Computed values

ordered InP0.5Sb0.5 (R3m) by PET-OMAD-S (machine-learned potential) → volume 29.8 Å^3/atom
ordered AlP0.5Sb0.5 (P-4m2), +2.4% strain along [100], no Poisson relaxation by rev-vdW-DF2 → wavenumber of the lowest-lying optical phonon at the Brillouin zone centre (negative if imaginary) 99.97 cm⁻¹
MnO3Sn (R3c), biaxially strained by -4.5% in the (0001) plane by DFT (PBEsol) → magnetic moment per atom 0.00 μ_B/atom
B2 MnNi (Pm-3m), +4.5% shear, axes [001] and [110] by WC → density of states within about 0.2 eV of the Fermi energy 0.750 states/eV per atom, DOS spin polarization near EF -64.38 %, maximum site-projected spin moment 3.428 μ_B, elastic strain energy 8.655 meV/atom, shear stress 5.257 GPa
SnBiSbSe4 (R3m) by r2SCAN+rVV10 → density of states within about 0.2 eV of the Fermi energy 0.350 states/eV per atom
γ-Ag3IS by DFT (PBE) → unit-cell parameter a 6.968 Å, lattice constant c 8.592 Å, mass per unit volume 6.654 g/cm³, average distance from each atom to its closest neighbor 2.657 Å [measured: a = 6.883, c = 8.43 Å (diffraction); Ag3IS (β, Pm-3m): density 6.86 g/cm³ (single crystal, measured density)]
Mg2PI (P3m1), on the lattice of Mg2PBr by DFT (PBE) (remark: without LO-TO splitting) → top zone-centre optical mode 342 cm⁻¹
ordered LiIn0.5Ga0.5 (P6_3/mmc), under an applied pressure of 2 GPa by DFT (PBEsol) → density of states within about 0.2 eV of the Fermi energy 0.099 states/eV per atom